Simulation summary

formula	symmetry	system	measured	theory	remark	result
Nb2S5	I4/mmm	at 7.5 GPa	-	DFT (PBE)	-	density of states within about 0.2 eV of the Fermi level 0.376 states/eV per atom
fcc Co	-	-	Young's modulus 199.7 GPa (β (fcc), 298 K), C11 225 GPa (298 K); Co (P63/mmc): shear modulus 78 GPa	WC	-	density of states within about 0.2 eV of the Fermi level 1.149 states/eV per atom; mean Fermi velocity 3.737 10⁵ m/s; spin polarisation near the Fermi level -73.11 %; shear modulus (Hill average) 113.5 GPa; Young's modulus (Hill average) 294.0 GPa; elastic constant C11 328.2 GPa
W2Mo2STe7	-	freestanding sheet, +0.75% biaxial strain in its plane	-	DFT (LDA)	-	density of states within about 0.2 eV of the Fermi level 0.313 states/eV per atom
TiTaNb2N4	P3m1	-3% biaxial strain in the (0001) plane	-	r2SCAN+D3(BJ)	-	density of states within about 0.2 eV of the Fermi level 0.218 states/eV per atom; energy relative to the unstrained cell 47.00 meV/atom; mean in-plane stress, positive in tension -25.87 GPa
Nb3CO2	P-3m1	on the lattice of Nb3CN2	-	DFT (r2SCAN)	-	density of states within about 0.2 eV of the Fermi level 0.376 states/eV per atom
TaMoSe4	-	freestanding sheet, +2% uniaxial strain in its plane, at right angles to a shortest lattice vector	-	DFT (LDA)	-	density of states within about 0.2 eV of the Fermi level 0.611 states/eV per atom; energy relative to the unstrained cell 3.540 meV/atom; uniaxial stress, positive in tension 1.905 N/m
NbWS3Se	P3m1	-	-	optB86b-vdW	-	density of states within about 0.2 eV of the Fermi level 0.450 states/eV per atom
ZrNiCu	P-62m	+1.5% uniaxial strain along [1-100]	-	DFT (PBEsol)	-	density of states within about 0.2 eV of the Fermi level 0.707 states/eV per atom; energy relative to the unstrained cell 0.764 meV/atom
α′-Ag3In	Pm-3m	-0.8% biaxial strain in the (111) plane	-	PBE+D3(BJ)	doubtful	density of states within about 0.2 eV of the Fermi level 0.298 states/eV per atom; energy relative to the unstrained cell 0.307 meV/atom
ScTaN2	P6_3/mmc	-	-	DFT (PBEsol)	-	density of states within about 0.2 eV of the Fermi level 0.019 states/eV per atom
SrAg4Sb2	R-3m	-	-	revPBE	-	density of states within about 0.2 eV of the Fermi level 0.129 states/eV per atom
CdAs	P6_3/mmc	-	-	optB86b-vdW	-	density of states within about 0.2 eV of the Fermi level 0.577 states/eV per atom; mean Fermi velocity 7.599 10⁵ m/s
InCrF4	P-43m	-	-	DFT (PBEsol)	-	density of states within about 0.2 eV of the Fermi level 0.977 states/eV per atom; spin polarisation near the Fermi level 100 %
AuIn2	R3m	-	-	DFT (PBE)	-	density of states within about 0.2 eV of the Fermi level 0.439 states/eV per atom; mean Fermi velocity 10.65 10⁵ m/s
Ni2TlSe2	I4/mmm	-	-	LAK	-	density of states within about 0.2 eV of the Fermi level 0.983 states/eV per atom
TiPdGe2	Pmn2_1	+1.12% shear strain between [001] and [100]	-	DFT (PBEsol)	-	density of states within about 0.2 eV of the Fermi level 0.353 states/eV per atom; energy relative to the unstrained cell 0.123 meV/atom; shear stress 0.206 GPa
Ti3HfCP3	R3m	-4.5% uniaxial strain along [0001]	-	DFT (PBEsol)	-	density of states within about 0.2 eV of the Fermi level 0.514 states/eV per atom
TiAgCu2	Fm-3m	-	-	DFT (PBE)	-	density of states within about 0.2 eV of the Fermi level 0.817 states/eV per atom; mean Fermi velocity 3.203 10⁵ m/s; shear modulus (Hill average) 37.93 GPa; Young's modulus (Hill average) 103.5 GPa; elastic constant C11 142.4 GPa; elastic constant C12 119.2 GPa
CdO	P4/nmm	-	-	PBEsol+D3(BJ)	doubtful	density of states within about 0.2 eV of the Fermi level 0.102 states/eV per atom
NiFe	C2/m	+0.75% biaxial strain in the (100) plane	unstrained Fe0.5Ni0.5 (alloy, Fm-3m): ordered moment 2.54 μB (single crystal, for Fe, 300 K, disordered, neutron scattering)	DFT (LDA)	-	density of states within about 0.2 eV of the Fermi level 0.897 states/eV per atom; mean Fermi velocity 2.951 10⁵ m/s; spin polarisation near the Fermi level -62.09 %; largest spin moment on one atom 2.638 μB
Ba4AlSn3	Pmm2	-	-	revTPSS	-	density of states within about 0.2 eV of the Fermi level 0.605 states/eV per atom
ErTlSe2	R-3m	-	-	DFT (PBEsol)	doubtful	density of states within about 0.2 eV of the Fermi level 0.966 states/eV per atom; spin polarisation near the Fermi level -74.88 %
SrCuOS	Pmmm	-	-	DFT (PBE)	doubtful	density of states within about 0.2 eV of the Fermi level 0.314 states/eV per atom
Sb2RuAlO6	C2/m	-	-	RPBE	-	density of states within about 0.2 eV of the Fermi level 0.305 states/eV per atom; spin polarisation near the Fermi level -33.17 %; largest spin moment on one atom 0.421 μB
WCr3N4	P-6m2	-	-	LDA (VWN)	doubtful	density of states within about 0.2 eV of the Fermi level 0.700 states/eV per atom
RhTe	P6_3/mmc	-	-	DFT (r2SCAN)	-	density of states within about 0.2 eV of the Fermi level 0.595 states/eV per atom
Ni4SiGe3	Cm	-	-	DFT (r2SCAN)	-	density of states within about 0.2 eV of the Fermi level 0.339 states/eV per atom
Si2CGe	R3m	+4.5% biaxial strain in the (0001) plane	-	DFT (PBE)	-	density of states within about 0.2 eV of the Fermi level 0.066 states/eV per atom; energy relative to the unstrained cell 40.11 meV/atom; mean in-plane stress, positive in tension 8.481 GPa
TiSnSe4	P-3m1	-	-	SCAN	-	density of states within about 0.2 eV of the Fermi level 0.118 states/eV per atom
Mn2SSe	P-6m2	at 4 GPa	-	DFT (r2SCAN)	doubtful: it relaxed to a cell whose proportions differ from the given one's by over 8%	density of states within about 0.2 eV of the Fermi level 0.164 states/eV per atom; mean Fermi velocity 2.954 10⁵ m/s; spin polarisation near the Fermi level 5.48 %; largest spin moment on one atom 4.418 μB
Ti2MoAl	Fm-3m	-	-	SCAN	-	density of states within about 0.2 eV of the Fermi level 0.637 states/eV per atom; mean Fermi velocity 3.278 10⁵ m/s
PdVSi2	Pmc2_1	-	-	RPBE	-	density of states within about 0.2 eV of the Fermi level 0.686 states/eV per atom